When Cl–Si(O)–O–Si–CH3 dimers at +1% strain is calculated with DFT (PBE), the strain and crowding energy is 0.70 eV per dimer and the ionisation energy is 4.91 eV.

We ran r2SCAN meta-GGA on orthorhombic Bi2WO6 (Pca2_1, #29) and found that its computed band gap is 2.57 eV.

We ran DFT (PBE) on TiAu2(110) (I4/mmm, #139) and found that its work function is 4.69 eV.

We ran r2SCAN meta-GGA on CaSn(BO3)2 (R-3, #148) and found that its electronic permittivity by r2SCAN is 3.09.

We ran Tsu-Esaki tunnelling with the PBEsol/HSE06 barrier and PBEsol band mass on the WC/2.6 nm HfO2/0.7 nm SiO2 gate stack whose contact plane contains 2 Re and found that its log10 of the gate leakage is -7.40 A/cm².

We ran r2SCAN+rVV10 on orthorhombic CaZrO3 and found that its formation energy is -3.65 eV/atom. As measured, it has a formation enthalpy of -1776 kJ/mol (powder, 298.15 K, hydrofluoric acid solution calorimetry).

We ran r2SCAN+rVV10 on β-Ga2O3 (C2/m) and found that its hole mass in the heaviest direction is 5.95 mₑ, its holes' distance to the next band at their edge is 0.52 eV, its electrons' least distance to the next band, among the states near their edge is 3.25 eV and its holes' least distance to the next band, among the states near their edge is 0.18 eV.

When TiOBr2(001) (C2/m, #12) is calculated with r2SCAN+rVV10, the surface energy is 0.13 J/m2.

We ran r2SCAN meta-GGA on HfSi2(041) (Cmmm, #65) and found that its surface energy is 1.52 J/m2.

When NpGe3 (Pm-3m, #221) is calculated with r2SCAN meta-GGA, the net magnetic moment is 0.00 μB/atom.

When Cs3CdBr4Cl (I4/mcm, #140) is calculated with r2SCAN+rVV10, the formation energy is -1.79 eV/atom.

We ran r2SCAN+rVV10 on NaCl-type LaO(111) and found that its surface energy is 1.40 J/m2.

We ran DFT (PBEsol) on (Ca9Y3)(Al8)(Si9Al3)O48:Ce garnet and found that its lattice constant of the host is 11.892 Å.

We ran r2SCAN+U on Sr2FeTiO6 (Fm-3m, #225) and found that its volume is 11.7 Å³/atom.

When SiO2: α-quartz with 1 B and 2 N added, and 1 O and 1 Si removed, structure b20e2f is calculated with PBEsol, the energy from the start is -1.26 eV.

When ordered Mg0.5Zn0.5O (C2/m, #12) is calculated with HSE06 hybrid DFT, the computed band gap is 4.04 eV. Measurements on Mg0.5Zn0.5O (alloy) find a band gap of 4.5 eV (film, metastable solid solution).